When rutile GeO2 (TiO2 (rutile) type input geometry) is calculated with DFT (PBEsol), the lowest zone-centre optic mode frequency (negative when imaginary) is 150.7 1/cm, the relative permittivity εr (electronic contribution, averaged over directions) is 4.404 and the orientationally averaged refractive index in the long-wavelength limit is 2.099. In the lab, it shows an electronic permittivity of 4.4 (along c) and a refractive index of 2.05 (tetragonal, rutile).

When monoclinic MgZn3O4 (Cm) is calculated with MACE-MPA-0 (machine-learned potential), the lowest zone-centre optic mode frequency (negative when imaginary) is 100.2 1/cm.

When orthorhombic GeSe (ε_biax = +1% in the (100) plane) is calculated with rVV10, the lowest zone-centre optic mode frequency (negative when imaginary) is 23.76 1/cm.

When trigonal Mg2Pb (P-3m1) is calculated with EAM (force field) (remark: doubtful: it relaxed to a cell whose proportions differ from the given one's by over 8%), the lowest zone-centre optic mode frequency (negative when imaginary) is 62.31 1/cm.